Benchmark for Mo2O4(P2O7) (Pnma)

Volume. Calculations give 14.17 Å³/atom with r2SCAN+U and 14.18 Å³/atom with r2SCAN. Experiment gives 13.79 Å³/atom (diffraction).